DFT results

Formula; Space group; System; Method; Remark; Result; measured
tetragonal Pt4Rh5Ir; P4/mmm, No. 123; -; PBEsol; -; "density of states within about 0.4 eV of the Fermi level 1.463 states/eV per atom; shear modulus (Hill average) 141.2 GPa; Young's modulus (Hill average) 366.8 GPa; elastic constant C11 505.4 GPa; elastic constant C12 175.5 GPa; elastic constant C13 232.1 GPa"; -
monoclinic Ga3InN2As2; Pm, No. 6; arsenic-site tin (SnAs) (next to 3 Ga and 1 In), site fraction 1/8; HSE06; -; density of states within about 0.4 eV of the Fermi level 0.096 states/eV per atom; -
trigonal CoWGe; P31m, No. 157; germanium-site antimony (SbGe) (9-fold site), site fraction 1/9; HSE06; doubtful: the cell isn't fully relaxed; "density of states within about 0.4 eV of the Fermi level 0.442 states/eV per atom; spin polarisation near the Fermi level -23.20 %; net spin moment of the cell 13.48 μB; largest spin moment on one atom 1.649 μB"; -
hexagonal V4N2PAs; P-6m2, No. 187; -; LDA; -; density of states within about 0.4 eV of the Fermi level 0.739 states/eV per atom; -
CaPdAuAg; I-4m2; Cd substituting for Au, 1 in 8; r2SCAN; -; density of states within about 0.4 eV of the Fermi level 0.284 states/eV per atom; -
trigonal Ga2LaGe2; P-3m1, No. 164; neutral germanium self-interstitial (Ge_i), periodic cell with 30 atoms; r²SCAN+D3(BJ); -; density of states within about 0.4 eV of the Fermi level 0.316 states/eV per atom; -
rhombohedral Ru2BiScO6; R3, No. 146; scandium-site hafnium (HfSc), site fraction 1/4; HSE12; doubtful: the average over energy may be far from the value at the Fermi level itself, and can even change the other way; density of states within about 0.4 eV of the Fermi level 0.253 states/eV per atom; -
monoclinic WTaO4; Cm, No. 8; neutral antisite tungsten on the tantalum sublattice (WTa), periodic cell with 36 atoms; HSE12s; -; density of states within about 0.4 eV of the Fermi level 0.157 states/eV per atom; -
hexagonal PdCo; P-6m2, No. 187; -; PBEsol; -; "density of states within about 0.4 eV of the Fermi level 1.090 states/eV per atom; spin polarisation near the Fermi level -60.97 %; largest spin moment on one atom 2.030 μB"; Co0.5Pd0.5 (alloy, Fm-3m): ordered moment 1.97 μB (for Co, magnetic diffuse neutron scattering)
Zr2Si; I4/mcm; Na substituting for Si, 6.25% Na; LDA; -; density of states within about 0.4 eV of the Fermi level 0.665 states/eV per atom; -
orthorhombic Sn3CuAu2; Cmcm, No. 63; gold-site platinum (PtAu), 25% Pt doping; MS-B86bl; -; density of states within about 0.4 eV of the Fermi level 0.374 states/eV per atom; -
CuAl2-type iron digermanide; -; iron-site chromium (CrFe), site fraction 1/8; MGGAC; -; "density of states within about 0.4 eV of the Fermi level 0.368 states/eV per atom; spin polarisation near the Fermi level -5.41 %; largest spin moment on one atom 2.052 μB"; -
monoclinic Ti3C2O; C2/m, No. 12; neutral carbon vacancy defect (VC) (site 3 of 3), periodic cell with 36 atoms; r²SCAN+D3(BJ); -; density of states within about 0.4 eV of the Fermi level 0.372 states/eV per atom; -
tetragonal Au2LaGe2; I4/mmm, No. 139; gold-site silver (AgAu), site fraction 1/10; r2SCAN; -; density of states within about 0.4 eV of the Fermi level 0.274 states/eV per atom; -
cubic RuLaK2O6; Fm-3m, No. 225; neutral potassium vacancy defect (VK), periodic cell with 30 atoms; PBEsol; -; density of states within about 0.4 eV of the Fermi level 0.439 states/eV per atom; -
cubic PdGeTe; P2_13, No. 198; neutral antisite germanium on the tellurium sublattice (GeTe), periodic cell with 24 atoms; MS-PBEl; -; density of states within about 0.4 eV of the Fermi level 0.362 states/eV per atom; -
tetragonal Ag2Mo5; I4/mmm, No. 139; silver-site copper (CuAg), site fraction 1/10; PBEsol; -; density of states within about 0.4 eV of the Fermi level 0.738 states/eV per atom; -
La2Pd6B; R-3m; -; r²SCAN+D3(BJ); -; density of states within about 0.4 eV of the Fermi level 0.297 states/eV per atom; -
L12 Fe3Ge; -; germanium-site iridium (IrGe), site fraction 1/8; optB86b-vdW; -; "density of states within about 0.4 eV of the Fermi level 0.961 states/eV per atom; spin polarisation near the Fermi level -28.98 %; net spin moment of the cell 50.52 μB; largest spin moment on one atom 2.166 μB"; -
hexagonal Al3ZnNb2; P6_3/mmc, No. 194; -; r2SCAN; -; density of states within about 0.4 eV of the Fermi level 0.354 states/eV per atom; -
monoclinic Al2Tl4Ca3; C2/m, No. 12; -; BEEF-vdW; -; density of states within about 0.4 eV of the Fermi level 0.416 states/eV per atom; -
monoclinic Fe4ZrHf2Ge4; C2/m, No. 12; -; r2SCAN; -; "density of states within about 0.4 eV of the Fermi level 0.549 states/eV per atom; spin polarisation near the Fermi level -43.26 %; largest spin moment on one atom 2.521 μB"; -
tetragonal Sn2Ta; I4/mcm, No. 140; -; optPBE-vdW; -; density of states within about 0.4 eV of the Fermi level 0.591 states/eV per atom; -
CdI2-type hafnium ditelluride; -; tellurium-site iodine (ITe), site fraction 1/18; r²SCAN+D3(BJ); -; density of states within about 0.4 eV of the Fermi level 0.267 states/eV per atom; -